Calculated properties

SnSbPS6 (R3, rhombohedral), substitutional Ga impurity at the Sn site, substitution level 1/4
functional: DFT-LDA
remark: doubtful
total spin moment per cell: 0.043 μB
largest on-site spin moment: 0.002 μB

Na4TiSnO6 (C2)
functional: DFT (PBEsol)
remark: doubtful
directionally averaged hole effective mass (harmonic mean): 3.266 m_e

CdCl2-type CdBr2
functional: PBE+D3(BJ)
theoretical Eg: 2.8 eV
experiment: band gap = 4.5 eV

Ba3Al3SiGe2 (R32), (10-10) surface, 4.4 Å film
functional: DFT (PBE)
remark: doubtful
work function Φ: 2.7 eV

Li2IrReO6 (R3), Nb substituting for Re, 1 in 4
functional: DFT (PBEsol)
remark: doubtful
substitution energy: -3.0 eV

Cd3SSeTe (P3m1, trigonal), neutral Te-on-S antisite (site 2 of 2), 36-atom simulation cell, with respect to the elemental phases
functional: DFT (PBE)
defect formation energy: 0.3 eV

NaTi2O3 (P-3m1, trigonal)
functional: TPSS
density of states N(E) averaged over approximately EF ± 0.4 eV: 0.338 states/eV per atom

ordered In0.4Al0.6As0.8P0.2 (Imm2, orthorhombic)
functional: DFT (PBEsol)
cell volume per atom: 24 Å^3/atom

Ga4Al4As3Sb5 (P1)
functional: r2SCAN+rVV10
theoretical width of the largest electronic gap close to EF: 0.387 eV
theoretical ε(lowest unoccupied) − ε(highest occupied): 0.387 eV

HfZr2TiSi4 (Pm), W substituting for Zr (site 1 of 2), 1 in 8
functional: r2SCAN+SOC
density of states N(E) averaged over approximately EF ± 0.4 eV: 0.338 states/eV per atom

Li4NH (I4_1/a, tetragonal), (001) facet, film 9.8 angstroms in thickness
functional: HSE06@PBE
IP: 3.2 eV

Pt, neutral lattice vacancy, 27-site supercell
functional: vdW-DF2
density of states N(E) averaged over approximately EF ± 0.4 eV: 1.469 states/eV per atom

HfZr2S6 (P-3m1), (11-20) surface, 7.0 Å film
functional: HSE06 hybrid DFT
IP: 6.3 eV

epsilon-FeSi (P213), (001) surface, 6.6 Å film
functional: SCAN
remark: doubtful
work function Φ: 4.7 eV

Ga3PAsSb (P3m1, trigonal), (11-20) facet, film 6.1 angstroms in thickness
functional: DFT (PBEsol)
theoretical Eg (direct): 0.306 eV

HfSnO4 (P2_1/c, monoclinic), (001) facet, film 8.0 angstroms in thickness
functional: PBE0@PBE
theoretical Eg: 4.9 eV

InGaAsBi (R3m, rhombohedral), (11-20) facet, film 11.0 angstroms in thickness
functional: HSE06+D4
IP: 4.7 eV

orthorhombic GeS (Pnma), sheet, 1 layer
functional: rev-vdW-DF2
IP: 5.2 eV
experiment: GeS (orthorhombic layered, Pnma): ionisation energy = 5.74 eV (XPS)

ordered Sn0.25Si0.75O2 (Cmmm, orthorhombic), substitutional Ag impurity at the Si site (site 2 of 2), substitution level 1/6
functional: DFT (PBEsol)
remark: doubtful
total spin moment per cell: 0.499 μB
largest on-site spin moment: 0.164 μB

ordered Hf0.75Ti0.25S2 (P-3m1, trigonal)
functional: HSE06 hybrid DFT
theoretical Eg: 1.1 eV

ordered Cs0.5K0.5RbZrF6 (P3m1, trigonal)
functional: DFT-LDA
remark: doubtful: it includes the strain energy of another functional's geometry
mixing enthalpy with respect to P-3m1 CsRbZrF6 and P-3m1 KRbZrF6: 1.976 meV atom⁻¹

HfTiN2Cl2 (Pmm2)
functional: PBE+D3(BJ)
theoretical Eg: 1.0 eV

MnNiF4 (Cmmm)
functional: DFT (PBEsol)
largest on-site spin moment: 4.335 μB

Sn4Ge4Te9S3 (P1)
functional: rVV10
mean nearest-neighbour distance of Te: 2.650 Å

MgGe2O5 (Pc, monoclinic), substitutional P impurity at the O site (site 2 of 10), substitution level 1/20
functional: DFT (PBE)
substitution energy: 4.9 eV

HfTaNbC3 (Imm2, orthorhombic), (010) facet, film 6.7 angstroms in thickness
functional: rev-vdW-DF2
work function Φ: 3.7 eV

AlBP2 (P-4m2)
functional: r2SCAN meta-GGA
cell volume per atom: 16 Å^3/atom

WNiSi (Amm2, orthorhombic), substitutional Au impurity at the Ni site (next to 6 Si), x_Au = 25%
functional: r2SCAN meta-GGA
density of states N(E) averaged over approximately EF ± 0.4 eV: 0.579 states/eV per atom

CuMnAs (P4/nmm, tetragonal), (100) facet, film 7.1 angstroms in thickness
functional: DFT (PBE)
remark: not the ground state
density of states N(E) averaged over approximately EF ± 0.2 eV: 0.625 states/eV per atom
degree of spin polarisation around EF: -9.41 %
largest on-site spin moment: 3.175 μB

SnGe2N4 (P2_1/m, monoclinic), neutral Sn vacancy, 28-site supercell
functional: r2SCAN+rVV10
theoretical width of the largest electronic gap close to EF: 0.500 eV
theoretical ε(lowest unoccupied) − ε(highest occupied): 0.500 eV

IrRh4Al5 (P4/m, tetragonal), neutral Ir-on-Rh antisite, 30-atom simulation cell, with respect to the elemental phases
functional: r2SCAN+rVV10
remark: doubtful: it includes the strain energy of another functional's geometry
defect formation energy: 0.2 eV

ZrTiO4 (P21), (100) surface, 9.7 Å film
functional: DFT-LDA
E_vac − E_CBM: 5.0 eV